Al4N3P in P-43m, under 4 GPa by DFT (LDA) → volume per atom 12 A^3/atom
ordered K0.75Na0.25Cl in Cmmm by optB88-vdW → volume per atom 28 A^3/atom
Ni3Sn in I4/mmm by DFT-r2SCAN → volume per atom 13 A^3/atom [lab value: Ni3Sn (Fm-3m): volume = 13.37 Å³/atom (diffraction)]
LaNb2Al4 in I4/mmm by OFR2 → volume per atom 19 A^3/atom